DFT results

[PET-OMat-S (machine-learned potential)] HfC (space group P3m1) (remark: without LO-TO splitting): highest-frequency Γ mode without LO–TO splitting = 945 1/cm
[r2SCAN+rVV10] tetragonal TiCoCuNi (space group P4mm): magnetic moment per atom = 0.14 μB/atom
[PET-MAD-S 1.6 (machine-learned potential)] rhombohedral Na4AsF (space group R-3m): minimum optical phonon frequency ω_min at the Γ point (imaginary modes negative) = -134.6 1/cm
[PBE] cubic PbSn (space group Pm-3m): crystal density = 8.995 g/cm³, mean distance to the closest neighbouring atom = 3.393 Å, unit cell dimension a = 3.918 Å, minimum Pb–neighbor distance d_min = 3.393 Å
[PBE] monoclinic Sc8P3I3 (space group C2/m): ΔHf = -0.83 eV/atom
[r2SCAN] monoclinic Ta6CN2 (space group C2/m), (001) biaxial strain, ε = -2.4%: mean density of states in a window of roughly ±0.2 eV centred on EF = 0.383 states/eV per atom, total energy per atom referenced to zero strain = 20.34 meV/atom, average in-plane stress (σxx + σyy)/2 (tensile > 0) = -10.47 GPa
[PET-OMat-S (machine-learned potential)] tetragonal Si2GeSn (space group P-4m2), (001) biaxial strain, ε = +1.2%: total energy per atom referenced to zero strain = 2.350 meV/atom, average in-plane stress (σxx + σyy)/2 (tensile > 0) = 1.250 GPa
[r2SCAN+D3(BJ)] In2TeSe (space group R3m): effective mass of electrons = 0.08 m₀
[MACE-MPA-0 (machine-learned potential)] rhombohedral In2Al2O3S3 (space group R3): minimum optical phonon frequency ω_min at the Γ point (imaginary modes negative) = 36.65 1/cm
[PBEsol] Cs4SnTeS3 (space group R3m): unit cell dimension a = 9.884 Å, unit-cell parameter c = 12.76 Å, crystal density = 4.033 g/cm³, mean distance to the closest neighbouring atom = 2.965 Å
[r2SCAN] CuPt-ordered In2SbAs, (0001) biaxial strain, ε = -1.2% (remark: doubtful): mean density of states in a window of roughly ±0.2 eV centred on EF = 0.016 states/eV per atom
[revPBE+D3(BJ)] SnO2 (space group I-42d) (remark: doubtful: it relaxed to a cell whose proportions differ from the given one's by over 8%): calculated Eg^dir = 2.352 eV; vs expt.: SnO2 (tetragonal, P42/mnm): band gap = 3.6 eV
[SevenNet-l3i5 (machine-learned potential)] orthorhombic MgZnSe2 (space group Cmmm): bulk elastic modulus = 45 GPa
[REBO (force field)] moly disulfide, atomically thin sheet, +2% uniaxial strain along the shortest lattice vector: total energy per atom referenced to zero strain = 4.988 meV/atom, 2D uniaxial stress σ (positive in tension) = 2.746 N/m
[PET-OMat-S+D3(BJ) (machine-learned potential)] trigonal SnSi3C4 (space group P3m1): C44 = 124.5 GPa
[r2SCAN] monoclinic Ir2GeSi (space group P21/m) (remark: doubtful: it includes the strain energy of another functional's geometry): ΔHf = -0.54 eV/atom
[SevenNet-0 (machine-learned potential)] monoclinic Mg5Se2Te3 (space group Cm): ΔHf = -1.03 eV/atom
[GW (G0W0@PBE)] monoclinic Ti3SiO8 (space group C2/m), (001) biaxial strain, ε = -2%: calculated Eg^dir = 3.143 eV
[HSE03] rhombohedral AlIn3O6 (space group R3), (0001) biaxial strain, ε = -0.8%: calculated energy band gap = 2.99 eV
[GLLB-SC] molybdenum(VI) sulfide, atomically thin sheet: effective mass of electrons = 1.02 m₀
[PET-OMat-S (machine-learned potential)] tetragonal CsKAgGaCl6 (space group P42/mmc): C44 = 8.59 GPa, Poisson's ratio (Voigt–Reuss–Hill average) = 0.316, longitudinal wave velocity of the polycrystalline aggregate = 3.214 km/s, polycrystalline shear wave velocity = 1.668 km/s, Debye temperature from elastic constants = 182.7 K
[WC] orthorhombic TaSi (space group Cmmm): mean density of states in a window of roughly ±0.2 eV centred on EF = 0.414 states/eV per atom, avg. Fermi velocity vF = 8.283 10⁵ m/s
[r2SCAN+rVV10] Sc6GaN7 (space group C2/m): effective mass of electrons = 0.29 m₀
[PET-OMAD-S (machine-learned potential)] SiC (space group C2/c): volume per atom = 10.7 Å^3/atom; vs expt.: SiC (R3m): volume = 10.36 Å³/atom (diffraction)
[PBE] rhombohedral K3RbSeTe4 (space group R3m): ΔHf = -0.60 eV/atom
[PET-OMAD-S (machine-learned potential)] rhombohedral AuZn3 (space group R-3m): C44 = 15.33 GPa, Poisson's ratio (Voigt–Reuss–Hill average) = 0.426
[PBE] orthorhombic HfVO4 (space group Cmmm), -0.8% [100] uniaxial strain: magnetic moment per atom = 0.17 μB/atom
[PET-OMat-S (machine-learned potential)] zinc-blende indium monophosphide (space group F-43m): ΔHf = -0.23 eV/atom; vs expt.: formation enthalpy = -22 kcal/mol
[PBEsol] cubic Ba3GeSe4 (space group Pm-3m): volume per atom = 32.6 Å^3/atom
[r2SCAN+D3(BJ)] TaWSSe3 (space group Pm), +1.5% uniaxial strain along [100]: unit cell dimension a = 5.887 Å, cell parameter along the b axis = 3.329 Å, unit-cell parameter c = 12.82 Å, crystal density = 8.380 g/cm³, mean distance to the closest neighbouring atom = 2.498 Å, minimum first-shell distance around W = 2.428 Å
[r2SCAN] tetragonal Sc3Ga2N5 (space group I4/mmm), in the Sc3In2N5 lattice (remark: without LO-TO splitting): highest-frequency Γ mode without LO–TO splitting = 627 1/cm
[LDA] cubic manganese monoselenide (space group F-43m), spins antiparallel between neighbouring (111) planes (remark: doubtful): volume per atom = 21.7 Å^3/atom; vs expt.: MnSe (F-43m): volume = 24.64 Å³/atom (diffraction)